{"formula": "ordered K1.5Na0.5S", "sg": "P-4m2, no. 115", "xc": "G0W0@r²SCAN", "minimum direct gap from r²SCAN-based G₀W₀ [eV]": 4.37, "difference between the direct and fundamental band gaps (G0W0 from r2SCAN) [eV]": 0.11}
{"formula": "AgAc2O4", "sg": "I4/mmm, no. 139", "xc": "r2SCAN", "ρ [g/cm3]": 8.94, "energy relative to competing phases [meV per atom]": -32, "crystal binding energy relative to isolated atoms [eV per atom]": 5.75, "density of states at the Fermi level [per eV per atom]": 0.08}
{"formula": "D019 SnTi3", "sg": "P6_3/mmc, no. 194", "xc": "PBE", "ρ [g/cm3]": 6.04, "energy relative to competing phases [meV per atom]": -36, "crystal binding energy relative to isolated atoms [eV per atom]": 5.05, "density of states at the Fermi level [per eV per atom]": 1.16, "experimental value": "density = 6 g/cm³"}
{"formula": "MoBr2Cl", "sg": "C2/c, no. 15", "xc": "r²SCAN+U+rVV10", "volume [Å3/atom]": 25}
{"formula": "Al3Pt2Ru", "sg": "P-3m1, no. 164", "xc": "r2SCAN", "ρ [g/cm3]": 11.39, "crystal binding energy relative to isolated atoms [eV per atom]": 5.67, "density of states at the Fermi level [per eV per atom]": 0.50}
{"formula": "ThNi5", "sg": "P6/mmm", "case": "compare: unasked", "xc": "PBEsol", "volume V from the PBE functional revised for solids (PBEsol) [Å3/atom]": 13.47, "PBEsol formation energy [eV per atom]": -0.405, "maximum local magnetic moment (PBEsol) [μB]": 0.25, "experimental value": "volume = 14.02 Å³/atom (diffraction), formation enthalpy = -209 kJ/mol, or -0.361 eV per atom (give or take 0.02, by direct synthesis calorimetry)"}
{"formula": "MnK3SbCO3", "sg": "P2_1, no. 4", "xc": "r2SCAN", "maximum local magnetic moment [μB]": 4.28, "magnetic polarization J [T]": 0.00, "energy of the lowest non-ferromagnetic order relative to the ferromagnetic state [meV per magnetic atom]": -264}
{"formula": "Cs2SiAs2", "sg": "Ibam, no. 72", "xc": "PBE", "ρ [g/cm3]": 3.95, "energy relative to competing phases [meV per atom]": -100, "crystal binding energy relative to isolated atoms [eV per atom]": 2.86}